First-principles data

According to PET-OMat-S (machine-learned potential), Cr3Si-type Nb3Sb has an E_f of -0.26 eV/atom.
According to r²SCAN, the orthorhombic P2TaV(0 1 0) surface (space group Imm2, No. 44) (8.2 Å slab) has a N(E) within ~0.2 eV of EF of 0.627 states/eV per atom.
According to GGA-PBEsol, the orthorhombic O4SiSn(0 1 0) surface (space group Cmmm, No. 65) (6.4 Å slab) has an electron affinity (EA) of 5.94 eV.
According to GGA-PBEsol, a Hg_Ga center in chalcopyrite AgGaTe2 (with 25% mercury) has a calculated electronic gap between occupied and empty levels of 0.000 eV.
According to r²SCAN+D3(BJ), a free-standing 2D crystal of trigonal SSeSn (space group P3m1, No. 156) (4 layers thick) (remark: doubtful) has an ionization energy of 6.52 eV.
At the PBE+D3(BJ) level, 1T-PtSe2 shows an atomic volume of 19.7 Å³ per atom. Experiment gives it a volume of 20.18 Å³/atom (diffraction).
According to PBE+D3(BJ), the trigonal AlGaN2(11-20) surface (space group P3m1, No. 156) (4.7 Å slab) has an electron affinity (EA) of 3.79 eV.
At the PET-OMat-S (machine-learned potential) level, a neutral Mg vacancy (site 1 of 3) in MgZnO2 (space group P3m1) (36-atom cell, from the pure elements) shows a formation energy E_f of 8.03 eV.
According to rigid-ion Morse (force field), the cotunnite-type O2Zr(0 0 1) surface (space group Pnma, No. 62) (12.9 Å slab) has a surface energy σ of 1.59 J/m2. Experiment gives O2Zr (amorphous) a mean surface energy of 0.7 J/m² (surface enthalpy, derived from experimental data).
At the GGA-PBE level, an As_Sn center in hexagonal BiCu2Sn (space group P-6m2, No. 187) (1 in every 8 substituted) shows a lattice parameter a of 4.302 angstrom, a c of 5.143 angstrom, an average distance from the dopant site to its 6 nearest neighbors of 2.677 angstrom and a relative change in mean atomic volume of -1.016 %.
At the SevenNet-l3i5 (machine-learned potential) level, the monoclinic LaO6Sc2Y(0 1 0) surface (space group Cm, No. 8) (3.5 Å slab) shows a surface energy σ of 0.94 J/m2.
At the GGA-PBE level, a Va_As⁰ center (next to 2 Al and 2 In) in monoclinic Al3As5In3Sb (space group Cm, No. 8) (36 atoms per supercell) shows an average outward movement of the atoms coordinating the defect site of -0.153 angstrom and a maximum displacement of a host atom from its unrelaxed position of 0.546 angstrom.
According to GGA-PBEsol, tetragonal CoMnTiV (space group P4mm, No. 99) has a magnetic moment of 0.20 μB per atom.
According to GGA-PBE, tetragonal Te4Ti5 (space group I4/m, No. 87) has a lattice parameter a of 10.21 angstrom, a c of 3.723 angstrom, a density ρ of 6.418 g/cm3, a mean nearest-neighbour (NN) spacing of 2.798 angstrom and a shortest interatomic distance of 2.783 angstrom. As measured, it has a = 10.16, c = 3.772 Å (Te4Ti5 type, tI18).
At the SevenNet-l3i5 (machine-learned potential) level, cubic perovskite O3SrTi shows a polycrystalline longitudinal sound velocity of 7.751 km s⁻¹, an aggregate shear-wave velocity VS of 4.481 km s⁻¹ and a Debye temperature from elastic wave velocities of 642.1 K. Experimentally, it has a longitudinal speed of sound of 8.03 km/s (perovskite structure, polycrystal), a transverse speed of sound of 4.778 km/s (perovskite, 298 K, Hill average of single-crystal elastic constants, ultrasonic pulse) and a Debye temperature of 490 K.
At the HSE level, the rhombohedral Ba2S6ScTa(11-20) surface (space group R-3, No. 148) (7.1 Å slab) shows an electron affinity (EA) of 4.19 eV.
According to GGA-PBEsol, a (10-10) film of CV2 (about 10 Å thick) has a N(E) within ~0.2 eV of EF of 0.868 states/eV per atom.
At the revPBE level, a Va_Zn⁰ center (site 3 of 3) in rhombohedral MgO4Zn3 (space group R3m, No. 160) (32 atoms per supercell) (remark: doubtful: the moment doesn't fit the electron count, so bands are partly filled on this k-mesh) shows a total spin moment per cell of 1.85 Bohr magnetons and a largest atomic spin magnetic moment of 0.344 Bohr magnetons.
At the GGA-PBE level, Al3P2As (space group I-4m2) shows a lattice parameter a of 3.951 angstrom, a c of 16.74 angstrom, a density ρ of 2.769 g/cm3, a mean nearest-neighbour (NN) spacing of 2.409 angstrom and a shortest interatomic distance of 2.398 angstrom.
According to PBE+D3(BJ), monoclinic MoS2Se2W (space group Pm, No. 6) has an E_f of -0.81 eV/atom.
At the GGA-PBEsol level, the (001) surface of rock-salt YSb (space group Fm-3m) (9.2 Å film) shows an electron work function of 3.95 eV.
According to GGA-PBE, CdTe has a polycrystalline longitudinal sound velocity of 3.166 km s⁻¹, an aggregate shear-wave velocity VS of 1.496 km s⁻¹ and a Debye temperature from elastic wave velocities of 151.2 K. When it is measured, the longitudinal speed of sound is 3.35 km/s (zincblende), the transverse speed of sound is 1.7 km/s (zincblende, 300 K) and the Debye temperature is 158 K (from elastic constants, from measured elastic constants).
According to DFT-LDA, a Bi_Hf center in rhombohedral C2HfSi (space group R3m, No. 160) ((0001) biaxial strain ε∥ = +2.25% (ordered-cell indexing), 1 of 7 sublattice sites) (remark: doubtful) has a total spin moment per cell of 0.001 Bohr magnetons and a largest atomic spin magnetic moment of 0.000 Bohr magnetons.
According to GGA-PBEsol, a Cr_Fe center in tetragonal FeLiP (space group P4/nmm, No. 129) (with 12.5% chromium) has a lattice parameter a of 3.649 angstrom, a c of 5.938 angstrom, an average distance from the dopant site to its 4 nearest neighbors of 2.268 angstrom and a relative change in mean atomic volume of 0.586 %.